Simulation summary

NiS3Si (C2/m), on the lattice of PdSiS3 / HSE06 / calculated band gap: 2.39 eV
MgO3Zn2 (I-4m2), -2.25% biaxial strain in the (110) plane, other dimensions held / PBEsol+D3 / calculated band gap: 1.61 eV [observed: MgO3Zn2 (alloy, P63mc): band gap 3.99 eV (film, optical transmission)]
CaLaAgSe3 (P21/m) / HSE06 / calculated band gap: 1.89 eV
InO12Y7 (Pm) / PBEsol / calculated band gap: 2.49 eV
NbPdZn2 (P4/mmm) / r²SCAN / calculated band gap: 0.00 eV
InGa2As3 (C222), on the lattice of InGa2P3 / HSE06 / calculated band gap: 1.59 eV
CsInBr2 (R-3m) / B1WC / calculated band gap: 3.32 eV
CaSn2 (Fd-3m) / r2SCAN+SOC / calculated band gap: 0.00 eV
ordered Cd0.4Zn0.6O (Imm2) / r²SCAN / calculated band gap: 0.49 eV [observed: Cd0.4Zn0.6O (alloy, wurtzite, P63mc): optical gap 2.95 eV (direct, electrodeposited polycrystalline film, optical transmission)]
BaCa2I6 (P-31m) / LDA / calculated band gap: 3.64 eV
AgCa2Sr (P4mm) / HSE06 / calculated band gap: 0.00 eV
Bi2La2PSbY2 (P2/m) / HSE06 / calculated band gap: 0.00 eV
FI2KSn (P21/m) / GW (G0W0 from r2SCAN) / calculated band gap: 4.06 eV
K2NaLiSe2 (P-4m2) / TASK / calculated band gap: 4.99 eV
AlCuSTe (Cc), +1% biaxial strain in the (001) plane / HSE06 / calculated band gap: 2.45 eV
Ga4NAs2Sb (I-4) / HSE06 / calculated band gap: 0.40 eV